Crystal & Symmetry & Case & expt. & Functional & Calculated band gap [eV] \\
\hline
Cs2LiNF6 & Fm-3m & at 3 GPa & - & r2SCAN & 3.09 \\
GaN$_6$Sc$_3$Y$_2$ & Pm & - & - & B1WC & 1.27 \\
C$_2$N$_2$ & Pbca & +2% biaxial strain in (001), no Poisson relaxation & - & evGW@r²SCAN & 10.15 \\
O$_5$V$_2$ & I4/mmm & in the Nb$_2$O$_5$ lattice & unstrained O5V2 (orthorhombic Pmmn): optical gap 2.11 eV (powder, 300 K, UV-vis diffuse reflectance) & r²SCAN+rVV10 & 0.00 \\
β-O$_2$Te & Pbca & (001) plane strained biaxially by -4.5% & unstrained O2Te (Pbca): optical gap 3.7 eV (optical absorption) & RS-DDH & 3.66 \\
CoPdPt$_2$ & P4/mmm & in the CoPt$_2$Ni lattice & - & WC & 0.00 \\
Al$_6$Cu$_2$NiPt & P3m1 & (0001) plane strained biaxially by +1% & - & r2SCAN & 0.00 \\
ClCsO$_2$ & Cmcm & - & - & HSE06 & 4.38 \\
Mg$_4$S$_7$SeZn$_4$ & P3m1 & +3% biaxial strain in (10$\bar{1}$0), no Poisson relaxation & - & HSE06 & 2.75 \\
AlN$_4$ScY$_2$ & C2/m & uniaxially strained by +1% along [010] & - & HSE06 & 1.27 \\
Li5HCl4 & I4/mmm & - & - & PBE0 & 6.57 \\
H$_{16}$Na$_2$O$_{12}$S & P$\bar{1}$ & (001) plane strained biaxially by +2.25% & - & r²SCAN+D3(BJ) & 5.81 \\
Mg3SnSe2Te2 & R3m & +2.4% biaxial strain in the (11-20) plane & - & HSE06 & 0.84 \\
Hg$_2$Mg$_3$STe$_4$ & R3m & uniaxially strained by +3% along [1$\bar{1}$00] & - & SCAN+rVV10 & 0.31 \\
LiNO₃ & #167 & uniaxial strain ∥ [11̄00]: +1% & - & PBEsol & 3.04 \\
BaHfO$_6$Pb$_2$ & P4mm & - & - & revTPSS & 0.69 \\